{"compound": "HfPd2Cu", "space_group": "Pmmn", "system": "(100) surface, 9.1 Å film", "method": "r²SCAN+SOC", "work function [eV]": 4.5}
{"compound": "InGa6As4Sb3", "space_group": "P1", "system": "neutral vacant As site (site 1 of 4), 28-atom host supercell, chemical potentials taken from the elemental phases", "method": "DFT (r2SCAN)", "remark": "doubtful", "formation energy [eV]": 3.3}
{"compound": "ordered AlP0.25As0.25Sb0.5", "space_group": "R3m", "system": "neutral Sb-on-Al antisite defect (next to 1 As and 3 P), 32-atom simulation cell", "method": "DFT (PBEsol)", "remark": "doubtful", "net spin moment of the cell [μB]": 0.139, "largest spin moment on one atom [μB]": 0.018}
{"compound": "Ti2GaC", "space_group": "R3m", "method": "hybrid DFT (HSE06)", "density of states within about 0.4 eV of the Fermi level [states/eV per atom]": 0.256}
{"compound": "Ba2H3I", "space_group": "P-3m1", "method": "rSCAN", "calculated widest gap near the Fermi level [eV]": 2.762, "calculated gap between filled and empty levels [eV]": 2.762}
{"compound": "Ti2Te3Se3", "space_group": "Pm", "method": "SCAN+rVV10", "remark": "doubtful: it includes the strain energy of another functional's geometry", "energy of mixing from TiSe3 and TiTe3 in the P21/m structure [meV/atom]": 4.895}
{"compound": "NbPd", "system": "(101) film, slab thickness ca. 9 Å, Miller indices {111} referred to the underlying cubic lattice", "method": "WC", "work function [eV]": 4.7}
{"compound": "TiVMo2N4", "space_group": "P-6m2", "system": "(11-20) surface, 7.0 Å film", "method": "HSE12", "density of states within about 0.2 eV of the Fermi level [states/eV per atom]": 0.264}
{"compound": "ordered Cd0.25Zn0.75Se0.125S0.125Te0.75", "space_group": "Cm", "method": "DFT (PBEsol)", "hole mass (harmonic mean over directions) [m_e]": 0.185, "energy of mixing from CdZn3SeTe3 and CdZn3STe3 in the R3m structure [meV/atom]": -0.230}
{"compound": "ZnIn2Se4", "space_group": "P-42m", "method": "DFT (r2SCAN)", "lattice constant a [Å]": 5.800, "lattice constant c [Å]": 5.703}
{"compound": "glaserite-type Rb1.5Na0.5RuO4", "method": "DFT (PBEsol)", "calculated widest gap near the Fermi level [eV]": 1.805, "calculated gap between filled and empty levels [eV]": 0.474}
{"compound": "TlCu2TaS4", "space_group": "Pm", "system": "Sb atom occupying a Ta lattice site, 1 out of 4", "method": "DFT (r2SCAN)", "lattice constant a [Å]": 5.560, "lattice constant b [Å]": 7.449, "lattice constant c [Å]": 9.676, "mean distance from the doped site to its 4 nearest neighbours [Å]": 2.351, "change in volume per atom [%]": 2.246}
{"compound": "Mg2PdSn2", "space_group": "I41/amd", "method": "PET-OMAD-S (machine-learned potential)", "remark": "without LO-TO splitting", "highest zone-center phonon [cm-1]": 259}
{"compound": "AgBO2", "space_group": "C2/c", "system": "(100) face, 8.7-Å-thick slab", "method": "DFT (r2SCAN)", "ionization potential [eV]": 6.3}
{"compound": "CdSiP2", "space_group": "I-42d", "system": "Pb substituting for Cd, 1 in 10", "expt.": "undoped CdSiP2 (I-42d): band gap = 2.2 eV", "method": "HISS", "calculated widest gap near the Fermi level [eV]": 1.003, "calculated gap between filled and empty levels [eV]": 0.852}
{"compound": "SiSn", "space_group": "R3m", "method": "DFT (LDA)", "calculated widest gap near the Fermi level [eV]": 0.295, "calculated gap between filled and empty levels [eV]": 0.295}
{"compound": "Ti4NbGa3", "space_group": "I4/mmm", "system": "(100) surface, 10.9 Å film", "method": "hybrid DFT (HSE06)", "calculated band gap [eV]": 0.0}
{"compound": "SrAg2SiTe4", "space_group": "I222", "system": "Sb atom occupying a Si lattice site, 1 out of 4", "method": "DFT (r2SCAN)", "substitution energy [eV]": 1.1}
{"compound": "InSn", "space_group": "Pmmn", "method": "DFT (r2SCAN)", "volume [Å³/atom]": 27}
{"compound": "ZrSnGe2Si4O16", "space_group": "Cm", "method": "MACE-MPA-0 (machine-learned potential)", "transverse speed of sound in a polycrystal [km/s]": 5.154, "elastic Debye temperature [K]": 801.9}
{"compound": "Y3Ru2Ge4", "space_group": "C2/m", "system": "(010) face, 6.4-Å-thick slab", "method": "DFT (PBEsol)", "density of states within about 0.2 eV of the Fermi level [states/eV per atom]": 0.770}
{"compound": "InGa4Al2P7", "space_group": "R3m", "system": "neutral vacant P site (site 1 of 7), 42-atom host supercell, chemical potentials taken from the elemental phases", "method": "DFT (PBEsol)", "remark": "doubtful: it relaxed to a cell whose proportions differ from the given one's by over 8%", "formation energy [eV]": 3.1}
{"compound": "perovskite SrSnO3", "space_group": "Pnma", "system": "Ag atom occupying a Sr lattice site, 1 out of 8", "method": "PBEsol+SOC", "net spin moment of the cell [μB]": 0.980, "largest spin moment on one atom [μB]": 0.328, "largest orbital moment on one atom, in size [μB]": 0.042}
{"compound": "RuFeIrSi", "space_group": "F-43m", "method": "vdW-DF-cx", "density of states within about 0.2 eV of the Fermi level [states/eV per atom]": 0.703, "mean Fermi velocity [10⁵ m/s]": 2.611, "spin polarisation near the Fermi level [%]": -57.35, "largest spin moment on one atom [μB]": 3.042}
{"compound": "quadruple perovskite SrFe4Cu3O12", "system": "neutral Fe-on-Cu antisite defect, 40-atom simulation cell", "method": "DFT (r2SCAN)", "remark": "doubtful", "density of states within about 0.4 eV of the Fermi level [states/eV per atom]": 0.241, "spin polarisation near the Fermi level [%]": 20.53, "net spin moment of the cell [μB]": 32.98, "largest spin moment on one atom [μB]": 3.894}
{"compound": "SrMg6Zn4", "space_group": "P-6m2", "system": "neutral interstitial Mg, 33-atom host supercell, chemical potentials taken from the elemental phases", "method": "rev-vdW-DF2", "remark": "doubtful: it includes the strain energy of another functional's geometry", "formation energy [eV]": 1.6}
{"compound": "Zr8C4O3", "space_group": "C2/m", "system": "neutral C vacancy (site 1 of 3), 30-atom cell, from the pure elements", "method": "DFT (PBEsol)", "formation energy [eV]": 3.1}
{"compound": "ScBiS2", "space_group": "C2/c", "system": "(010) face, 9.1-Å-thick slab", "method": "r²SCAN+SOC", "density of states within about 0.4 eV of the Fermi level [states/eV per atom]": 0.213}
{"compound": "NbTi2Te6", "space_group": "C2/m", "method": "r²SCAN+SOC", "density of states within about 0.4 eV of the Fermi level [states/eV per atom]": 0.559}
{"compound": "Nb3W4Mo", "space_group": "P4mm", "system": "(110) face, 6.7-Å-thick slab", "method": "r²SCAN+D3(BJ)-ATM+SOC", "remark": "doubtful: it includes the strain energy of another functional's geometry", "surface energy [J/m2]": 3.3}
{"compound": "AuCu6In", "space_group": "P-6m2", "system": "neutral vacant Cu site (site 2 of 2), 24-atom simulation cell", "method": "rSCAN", "density of states within about 0.4 eV of the Fermi level [states/eV per atom]": 0.272}
{"compound": "RbAlPH", "space_group": "P63mc", "system": "(11-20) face, 4.0-Å-thick slab", "method": "hybrid DFT (HSE06)", "surface energy [J/m2]": 0.4}